Computed values

DD-r2SCANH gives Al3VO7 (space group R3m) a calculated energy band gap of 6.4 eV.
r2SCANh gives orthorhombic dimolybdenum trioxide (space group Pbcn) a calculated energy band gap of 1.6 eV.
HSE06 predicts that orthorhombic BeCl4Yb (space group Pnna) has a calculated energy band gap of 4.2 eV.
HSE06 gives monoclinic SSeZr (space group P2/m) a calculated energy band gap of 1.1 eV. When SSeZr (alloy, P-3m1) is measured, the band gap is 1.32 eV (optical absorption).
HSE06 predicts that orthorhombic I2O3Si2 (space group Ccc2) has a calculated energy band gap of 4.9 eV.
r2SCAN gives Heusler GaNi2V a calculated energy band gap of 0.0 eV.
HSE06 gives cubic dilithium tetrafluoroberyllate (space group Fd-3m) a calculated energy band gap of 11.6 eV.
r2SCAN+rVV10 predicts that monoclinic Fe2PdS4 (space group P2_1/c) has a calculated energy band gap of 0.7 eV.
HSE06+D3 predicts that triclinic PtS6SbV (space group P-1) has a calculated energy band gap of 1.4 eV.
r2SCAN predicts that rhombohedral Al2AuCr (space group R3m) has a calculated energy band gap of 0.0 eV.
r2SCAN+rVV10 gives tetragonal Ag5O4P (space group I-42m) a calculated energy band gap of 0.0 eV.
r2SCAN+U gives monoclinic Ni2O5Sc2 (space group C2) a calculated energy band gap of 3.4 eV.
r2SCAN gives orthorhombic BaCrOS2V (space group Imma) a calculated energy band gap of 0.0 eV.
r2SCAN gives orthorhombic In2N4W (space group Imma) a calculated energy band gap of 1.6 eV.
r2SCAN+rVV10 gives Sn4O(PO4)2 (space group I-42m) a calculated energy band gap of 2.0 eV.
r2SCAN gives SrMgIn2O5 (space group Pnma) a calculated energy band gap of 2.3 eV.
r2SCAN gives U3N5 (space group C2/c) (remark: without spin-orbit coupling) a calculated energy band gap of 0.1 eV.
HSE06 gives tetragonal B4Be4H21Li (space group P-4) a calculated energy band gap of 6.3 eV.
HSE06 gives tetragonal CdN2Si (space group I-42d) a calculated energy band gap of 3.0 eV.
r2SCAN predicts that monoclinic IrO6Ru2 (space group P2_1/c) has a calculated energy band gap of 0.0 eV.
r2SCAN gives rhombohedral ClI3K2 (space group R-3m) a calculated energy band gap of 1.6 eV.
r2SCAN+rVV10 gives triclinic Mg3P4W (space group P-1) a calculated energy band gap of 0.7 eV.
HSE06 gives monoclinic Al6Cs5F30Li3Ti (space group Cm) a calculated energy band gap of 7.0 eV.
r2SCAN predicts that Sc6Si (space group Pbcm) has a calculated energy band gap of 0.0 eV.